First-principles data

When YInO₂S in P4mm is calculated with DFT-PBEsol, the Hill shear modulus is 37.99 GPa, the Young's modulus E in the Hill approximation is 100.7 GPa, the C11 is 167.2 GPa, the C12 is 76.69 GPa and the C13 is 53.27 GPa.
When Pt₃Au₂ in R3̄m is calculated with DFT-r2SCAN, the atomic volume is 16.1 A^3/atom.
When Ca₂HfVN₄ in P2/m is calculated with DFT-PBEsol, the D(E) averaged from about 0.2 eV below to about 0.2 eV above EF is 0.374 states/eV per atom, the Hill shear modulus is 141.6 GPa, the Young's modulus E in the Hill approximation is 340.3 GPa, the Poisson's ratio (Hill) is 0.202, the isotropic aggregate VP is 7.624 km s⁻¹ and the polycrystalline transverse sound velocity is 4.661 km s⁻¹.
We ran WC on BaCaPd2Al4 in Amm2 and found that its calculated energy gap is 0.00 eV.
When HfNb₅N₆ in P6̄m2 is calculated with DFT-HSE06, the calculated energy gap is 0.00 eV.
We ran LDA+SOC on ZB indium(III) phosphide (-2% equibiaxial strain in (110)) (remark: without LO-TO splitting) and found that its maximum zone-center phonon frequency (no LO-TO splitting) is 316 cm^-1. As measured, unstrained InP (zinc blende, F-43m) has a highest zone-centre phonon of 302 cm⁻¹ (confocal micro-Raman).
We ran DFT-r2SCAN on La3ScS4 in Cmmm (on the lattice of La3YS4) and found that its mean nearest-neighbour distance is 2.826 angstrom and its average Sc-site bond length (6 nearest neighbors) is 2.754 angstrom.
When Mg3Hg2Se3Te2 in Cm is calculated with DFT-r2SCAN, the bulk modulus is 44 GPa.
We ran DFT-r2SCAN on Lu₂TaNbSe₈ in C2 (remark: without LO-TO splitting) and found that its maximum zone-center phonon frequency (no LO-TO splitting) is 279 cm^-1.
When Ti₂Pt₂PbSi in R3m is calculated with revTPSS, the enthalpy of formation is -0.64 eV atom⁻¹.
When IrCuMg₄ in P4/mmm (lattice fixed to that of IrCuIn₄) is calculated with vdW-DF-cx, the calculated energy gap is 0.00 eV.
We ran SevenNet-0 (machine-learned potential) on ZrAlC₂ in P4/mmm and found that its atomic volume is 12.0 A^3/atom.
We ran MACE-MPA-0 (machine-learned potential) on Ga₄NAs₂Sb in I4̄2m (at a pressure of 1 GPa) and found that its min. optical phonon freq. at Γ (imag. as negative) is 73.78 cm^-1.
When SrLi₂GeS₂Se₂ in C2 (+2% equibiaxial strain in (001)) is calculated with rev-vdW-DF2, the ΔE vs. the undeformed cell is 4.528 meV atom⁻¹ and the ⟨σ∥⟩ (tension positive) is 1.553 GPa.
When HgF₂ (mercury(II) fluoride) in Fm3̄m is calculated with DFT-r2SCAN, the Hill shear modulus is 19.99 GPa, the Young's modulus E in the Hill approximation is 56.46 GPa, the C11 is 158.4 GPa, the C12 is 80.81 GPa, the C44 is 12.40 GPa and the highest Gamma-point phonon wavenumber of the calculated cell is 375.0 cm^-1.
When CaInO₂Cl in C2/m is calculated with DFT-HSE06, the enthalpy of formation is -2.19 eV atom⁻¹.